DFT results

r2SCAN+D3(BJ) gives CuPt-ordered GaP0.5As0.5 ([0001] axis strained uniaxially by -1.5%) a volume of 21.2 Å³/atom.

LDA gives Ba2ScGaO4F2 [I4/mmm, #139] a lattice constant a of 5.636 Å, a lattice constant c of 8.218 Å, a density of 6.250 g/cm³, a mean distance to the nearest neighbour of 2.147 Å, a shortest distance from F to its first shell of neighbours of 2.048 Å and a longest distance from F to its first shell of neighbours of 2.061 Å.

r²SCAN gives Hf3Zr3N4O6 [Cm, #8] (+3% uniaxial deformation along [010], cell otherwise fixed) an energy relative to the unstrained cell of 11.77 meV/atom and a uniaxial stress, positive in tension of 8.993 GPa.

PBE+D3(BJ) predicts that In3GaSe2S2 [P3m1, #156] (-3% equibiaxial strain in (0001), other strain components zero) has a lowest optical phonon at the zone centre (negative if imaginary) of 21.91 cm⁻¹.

MACE-MPA-0 (machine-learned potential) gives rock-salt AgF [Fm-3m] (-1% biaxial strain in the (110) plane) a volume of 16.0 Å³/atom. As measured, unstrained AgF (Fm-3m) has a volume of 14.89 Å³/atom (diffraction).

GGA-PBEsol gives Sc2InGaO6 [R3] (+1.5% biaxial strain in the (0001) plane) a mean electron effective mass of 0.42 m_e.

MACE-MPA-0 (machine-learned potential) gives FeCoW2O8 [P2, #3] a bulk modulus of 135 GPa.

PW91 predicts that a nanosheet of germanium monophosphide (biaxial in-plane strain ε = +2.4%) has a calculated band gap of 1.56 eV.

GGA-PBEsol predicts that Pt4TiSi3 [Pm, #6] (biaxially strained by -1.6% in the (010) plane) has a volume of 15.3 Å³/atom.

HSE06@PBE predicts that rutile-type calcium dibromide has a calculated smallest direct gap of 5.686 eV.

revPBE predicts that Ti5S8 [C2/m, #12] (biaxially strained by -1.2% in the (001) plane) has a calculated band gap of 0.00 eV.

GFN1-xTB (tight binding) predicts that SnSi2Ge3 [C222_1, #20] has a bulk modulus of 75 GPa.